TM predicts that a thin (110)-oriented layer of CsSnS₃ (about 7 Å thick, with Te for the outermost S) has a theoretical minimum direct band gap of 1.858 eV.
GW (G₀W₀@r2SCAN) gives the monoclinic IrAsTe(010) surface [P2₁/c] (12.3 Å film) a theoretical minimum direct band gap of 0.608 eV.
HSEsol predicts that a sheet of Bi2Sb4SeTe8 [C2/m] (2 layers) has a theoretical minimum direct band gap of 0.750 eV and a hole effective mass (harmonic mean over directions) of 0.545 mₑ.
DFT-HSE06 gives monoclinic SnGe₄Si [Cm] a theoretical minimum direct band gap of 0.740 eV.
DFT-HSE06 predicts that orthorhombic TlF₃ [Pnma] has a theoretical minimum direct band gap of 3.267 eV.
DFT-r2SCAN predicts that a 2D form of monoclinic ordered MoSe₀.₅Te₁.₅ [C2/m] (1 layer) has a theoretical minimum direct band gap of 1.240 eV.
DFT-HSE06 predicts that tetragonal ordered Cd₀.₂Zn₀.₈O [I4̄] has a theoretical minimum direct band gap of 1.975 eV.
DFT-HSE06 gives the trigonal ordered InP₀.₇₅As₀.₂₅(112̄0) surface [P3m1] (8.4 Å film) a theoretical minimum direct band gap of 2.068 eV.
HSE06+D3(BJ) gives a 2D form of monoclinic ordered Sn₀.₆Ge₀.₄Se₂ [C2/m] (1 layer) a theoretical minimum direct band gap of 0.928 eV.
vdW-DF3-opt1 gives the rhombohedral Y₄Zr₃O₁₂(101̄1) surface [R3̄] (9.6 Å film) a theoretical minimum direct band gap of 3.629 eV.
DFT-PBEsol gives the hexagonal MgCdZnSe₃(101̄0) surface [P6₃mc] (7.2 Å film) a theoretical minimum direct band gap of 1.716 eV.
In the lab, Cu2ZnGeS2Se2 (alloy, I-4) shows a band gap of 1.69 eV (film, external quantum efficiency edge). WC predicts that orthorhombic Cu₂ZnGeS₂Se₂ [Pmn2₁] has a theoretical minimum direct band gap of 0.263 eV.
DFT-HSE06 predicts that the rhombohedral BeZn₄S₅(112̄0) surface [R3m] (5.6 Å film) has a theoretical minimum direct band gap of 3.736 eV.
HISS gives the (11-20) surface of SrHOI [P63mc] (10.5 Å film) a theoretical minimum direct band gap of 5.098 eV.
HISS gives the monoclinic SrCa₅S₆(010) surface [C2/m] (18.1 Å film) a theoretical minimum direct band gap of 3.451 eV.
DFT-HSE06 gives the (110) surface of cubic Rb3Bi [Fm-3m] (6.3 Å film) a theoretical minimum direct band gap of 0.279 eV.
DFT-HSE06 predicts that the (100) surface of Mg3ZnO4 [Imm2] (3.5 Å film) has a theoretical minimum direct band gap of 3.772 eV.
DFT-PBEsol gives the monoclinic Ga₂Ti₂O₇(010) surface [P2₁/c] (4.9 Å film) a theoretical minimum direct band gap of 2.807 eV.
Experimentally, bulk AgF2 (alpha-AgF2, Pbca) has a band gap of 2.2 eV (ceramic, spectroscopic ellipsometry). HISS+SOC gives the tetragonal AgF₂(100) surface [I4/mcm] (8.3 Å film) a theoretical minimum direct band gap of 1.146 eV.
DFT-HSE06 gives a thin (110)-oriented layer of Sr₂V₂O₇ (about 12 Å thick (on the ordered crystal's own axes), with S for the outermost O) a theoretical minimum direct band gap of 3.595 eV.
HISS gives the tetragonal BeAg₂I₄(101) surface [I4̄2m] (11.2 Å film) a theoretical minimum direct band gap of 4.311 eV.
N12-SX gives the hexagonal Ba₃IrC₃N₃(0001) surface [P6₃/m] (11.4 Å film) a theoretical minimum direct band gap of 0.796 eV.
AM05 gives the monoclinic Cd₃O₂S(010) surface [Cc] (11.3 Å film) a theoretical minimum direct band gap of 0.765 eV.
HISS gives the monoclinic ordered Ga₀.₆Al₀.₄P(100) surface [C2] (12.9 Å film) a theoretical minimum direct band gap of 2.224 eV.
DFT-PBEsol predicts that the monoclinic CdHgZn₂Te₄(010) surface [Cm] (8.8 Å film) has a theoretical minimum direct band gap of 1.485 eV.
DFT-HSE06 gives the orthorhombic MgPb₂SSe₂(010) surface [Imm2] (5.9 Å film) a theoretical minimum direct band gap of 2.198 eV.
HSE12 gives the tetragonal ordered Mg₀.₅Hg₀.₅Se(110) surface [I4̄2d] (8.5 Å film) a theoretical minimum direct band gap of 2.638 eV.
HSE12 predicts that the monoclinic KAsF₆(001) surface [C2/m] (12.6 Å film) has a theoretical minimum direct band gap of 9.041 eV.
HISS+SOC gives Pb5S3SeTe [Imm2] a theoretical minimum direct band gap of 0.227 eV.
When bulk HfTe5 (Cmcm) is measured, the band gap is 0.03 eV (single crystal, Arrhenius fit of resistivity). r2SCAN+D3(BJ) gives a sheet of HfTe5 [Cm] (1 layer) a theoretical minimum direct band gap of 0.856 eV.
DFT-PBEsol predicts that the monoclinic LuHOSe(010) surface [P2₁/m] (3.9 Å film) has a theoretical minimum direct band gap of 2.917 eV.
DFT-HSE06 predicts that the rhombohedral CdInPSe(112̄0) surface [R3m] (6.3 Å film) has a theoretical minimum direct band gap of 1.962 eV.